Computed values

the (100) As1 Be2 P1 Sr1 surface (space group No. 107) (film thickness 5.6 Å) was studied in DFT (r2SCAN) (remark: doubtful: the cells may differ in a second way, such as a distortion that only some of them made, so their differences needn't come from the stated change), where its CBM depth below vacuum equals 3.82 eV. Within DFT (r2SCAN), the (10-10) Ni1 Sc1 Ti1 surface (space group No. 189) (film thickness 14.5 Å) (remark: doubtful: it includes the strain energy of another functional's geometry) is found to have a surface energy σ of 2.13 J/m^2. Within SevenNet-0 (machine-learned potential), Au3 Sn3 Sr1 (space group No. 59) (remark: doubtful: it relaxed to a cell whose proportions differ from the given one's by over 8%; without LO-TO splitting) is found to have a highest-frequency Γ mode without LO–TO splitting of 129 cm-1. Within BEEF-vdW, V3PtRh4 (space group Amm2) (remark: doubtful: it includes the strain energy of another functional's geometry) is found to have a ΔH_mix relative to V3Rh5 (Amm2) and V3Pt5 (Amm2) of 0.007 meV per atom. A sheet of InGa5Se5S (space group Cm) (2 layers) was studied in HISS, where its calculated minimum direct band gap equals 2.776 eV and its hole effective mass mh* harmonically averaged over directions equals 4.276 m_0. Within hybrid DFT (HSE06), a (010) slab of Hf4 O1 (≈14 Å thick, Hf → Sn substitution at the outermost Hf sites) is found to have a calculated band-gap energy of 0.00 eV. O4 Tm1 V1 (space group No. 141) was studied in DFT (r2SCAN), where its maximum local spin moment equals 1.958 μ_B. Within vdW-DF-cx, the (101) surface of Ti2Co2Cu (space group P4/mbm) (10.5 Å film) is found to have a calculated band-gap energy of 0.00 eV. Within DFT (PBEsol), a nanosheet of S2 Se4 Sn3 is found to have a CBM effective mass of 0.33 m_0. A Ga dopant on an Au site in Au1 Cu1 (space group No. 51) (1 of 16 replaced) was studied in PET-OMat-S (machine-learned potential), where its ΔE_sub equals -0.13 eV. Within DFT (PBEsol), the (100) D022 WNi3 surface (film thickness 3.5 Å) is found to have a N(E) within ~0.2 eV of EF of 1.369 states/eV per atom. the (001) K1 N1 O2 surface (space group No. 14) (film thickness 6.7 Å) was studied in hybrid DFT (HSE06), where its mean nearest-neighbour distance equals 1.614 Å, its film thickness t from the outermost nuclear positions equals 5.165 Å and its shortest interatomic distance equals 1.234 Å. Within DFT-LDA, a neutral Cd vacancy (site 1 of 6) in Cd2SeTe (space group Pmm2) (24-atom cell) (remark: doubtful) is found to have a total spin magnetic moment of the cell of 0.306 μ_B and a maximum local spin moment of 0.058 μ_B. Within HISS, In2 La1 Sc2 Y1 Zn2 (space group No. 115) is found to have a mean atomic volume of 24.1 Å3/atom. Within HISS, the (100) Pb4 S1 Se3 surface (space group No. 11) (film thickness 8.6 Å) is found to have an E_vac − E_VBM of 5.14 eV. Within hybrid DFT (HSE06), an Al dopant on a Ge site (next to 2 Ge and 2 Si) in Ge3 Si7 Sn2 (space group No. 8) (1 of 9 replaced) (remark: doubtful: it includes the strain energy of another functional's geometry) is found to have a ΔE_sub of 0.60 eV. Within WC, the (100) Cu1 O1 Se1 Y1 surface (space group No. 129) (film thickness 3.8 Å) (remark: doubtful: it includes the strain energy of another functional's geometry) is found to have a surface energy σ of 0.88 J/m^2. Pt substituting for Fe in FeNi5 (space group Amm2) (1 in 6) was studied in N12 (remark: doubtful: it includes the strain energy of another functional's geometry), where its ΔE_sub equals -0.01 eV. The (10-11) surface of Ni3Sn2 (space group R-3m) (8.8 Å film) was studied in DFT (r2SCAN), where its N(E) within ~0.2 eV of EF equals 0.700 states/eV per atom. Neutral antisite Ta on the Ti sublattice in Mo1 S8 Ta1 Ti2 (space group No. 44) (24 atoms per supercell) was studied in r²SCAN+D3(BJ), where its mean outward relaxation of the nearest neighbours around the defect equals 0.015 Å and its largest displacement of a host atom equals 0.026 Å. Within SCAN+rVV10, the (010) surface of Mg2HgS3 (space group Fdd2) (6.1 Å film) is found to have an E_vac − E_VBM of 6.31 eV. Within r²SCAN+rVV10, a Ta dopant on a Ti site in β-Al2TiO5 (1 of 6 replaced) is found to have a calculated maximum gap around the Fermi energy of 3.436 eV and a calculated energy of the lowest unoccupied state relative to the highest occupied state of 0.000 eV. Ca1 Pb2 Sr1 Te4 (space group No. 10) was studied in DFT (r2SCAN), where its mean atomic volume equals 35.3 Å3/atom. the (100) Pd1 Rb2 S1 Se1 surface (space group No. 44) (film thickness 3.7 Å) was studied in DFT (PBEsol), where its E_vac − E_VBM equals 3.64 eV. the (100) Ba1 N2 Zr1 surface (space group No. 129) (film thickness 8.3 Å) was studied in DFT (PBEsol), where its calculated minimum direct band gap equals 1.663 eV. In the lab, bulk Ba1 N2 Zr1 (P4/nmm) shows a smallest direct gap of 1.99 eV (298 K, diffuse reflectance). The (101) surface of CaLaCo4As4 (space group P4/mmm) (14.8 Å film) was studied in DFT (r2SCAN) (remark: doubtful: the cells may be in different spin or electronic states, so their differences needn't come from the stated change), where its E_vac − EF equals 4.57 eV. Within DFT (r2SCAN), a Sn dopant on a Ga site in TlSe-type InGaSe2 (1 of 8 replaced) is found to have a cell length a of 8.342 Å, a unit-cell edge length c of 6.173 Å, a ⟨d⟩ from the doped site to its 4 NNs of 2.541 Å and an atomic volume change ΔΩ/Ω0 of 3.921 %. the (001) orthorhombic SrSnO3 surface (space group No. 62) (film thickness 5.7 Å) was studied in DFT (r2SCAN), where its E_vac − E_VBM equals 5.22 eV. Experiment gives SrSnO3 (Pnma) an ionisation energy of 8.024 eV (film, 11 nm, in situ UPS). The (110) surface of PdAu2Sn4 (space group C2/m) (11.7 Å film) was studied in DFT (r2SCAN), where its calculated band-gap energy equals 0.00 eV. the (100) Au1 Pd4 Sn1 surface (space group No. 12) (film thickness 4.2 Å) was studied in rev-vdW-DF2, where its calculated band-gap energy equals 0.00 eV. Within optB88-vdW, Ca1 Te3 Y2 (space group No. 164) is found to have a N(E) within ~0.2 eV of EF of 0.386 states/eV per atom. A neutral vacancy on the La sublattice (next to 1 Cu and 1 O) in Cu2 La4 O1 (space group No. 139) (supercell size: 35 atoms, reference: pure elements) was studied in hybrid DFT (HSE06) (remark: doubtful: it includes the strain energy of another functional's geometry), where its E_form equals 1.95 eV.